First-principles data

formula	space group	case	theory	cell volume per atom [Å³/atom]	measured
Ag2MgSnS4	I-4	-	r2SCAN meta-GGA	23.9	-
half-Heusler TiNiPb	-	-	r2SCAN meta-GGA	18.0	-
Mo4O7F	P1, no. 1	-	r2SCAN meta-GGA	11.2	-
pyrite platinum diphosphide	-	no spin	r2SCAN meta-GGA	15.6	PtP2 (Pa-3): volume 15.40 Å³/atom (diffraction)